DFT results

Crystal; Symmetry; System; Functional; E_f [eV atom⁻¹]; measured
B8 magnesium telluride; -; -; r²SCAN; -1.0; MgTe (P63mc): formation enthalpy -208 kJ/mol (powder, tabulated experimental enthalpy)
Br6SnZr; P312, no. 149; -; r²SCAN+rVV10; -1.3; -
Ba2Ir3PtSn4; P4/nmm, no. 129; spin polarisation off; GGA-PBE; -0.5; -
Cu2Si2Zr; I4/mmm, no. 139; -; r²SCAN; -0.5; -
double perovskite AlH6LiNa2; -; -; r²SCAN; -0.3; -
GaSe2Y; R-3m, no. 166; -; r²SCAN+rVV10; -1.4; -
AlB; R-3m, no. 166; -; r²SCAN; 0.0; -
ThCr2Si2-type Co2PrSi2; -; -; r²SCAN; -0.7; -
AlGd3N; Pm-3m, no. 221; -; r²SCAN; -0.9; -
AsS4Tl3; R3m, no. 160; -; r²SCAN; -0.4; -
F7LaNi; P2_1, no. 4; -; r²SCAN+U; -2.8; -
GeO2 (germanium dioxide); I4_1/amd, no. 141; -; r²SCAN+rVV10; -1.8; GeO2 (phase not stated): formation enthalpy -580 kJ/mol (298 K)
TlCl3 (thallium(III) chloride); Pnnm, no. 58; -; r²SCAN+rVV10; -0.9; TlCl3 (monoclinic, C2/m): formation enthalpy -315.1 kJ/mol (298 K)
H2P2Zn; P1, no. 1; -; r²SCAN; -0.2; -
AuPdSn2; P-3m1, no. 164; -; r²SCAN; -0.3; -
CuInSiTe4; I-4, no. 82; -; r²SCAN+rVV10; -0.2; -
O4Pr4Se3; Amm2, no. 38; -; r²SCAN; -3.0; -
GePdTm; Imm2, no. 44; -; r²SCAN; -1.1; -
AlMgO4Sc; P2/m, no. 10; -; r²SCAN+rVV10; -3.4; -
MgTaN2; P63/mmc; -; r²SCAN; -1.3; -
H2K2O5Te; P-1, no. 2; -; GGA-PBEsol; -1.4; -
AlO8ReW; P3m1, no. 156; -; r²SCAN; -2.3; -
cubic indium nitride; -; -; r²SCAN+rVV10; -0.1; InN (wurtzite, P63mc): formation enthalpy -17.6 kJ/mol, or -0.0912 eV/atom (298 K)
ScVSb; Cmcm; -; r²SCAN+rVV10; -0.7; -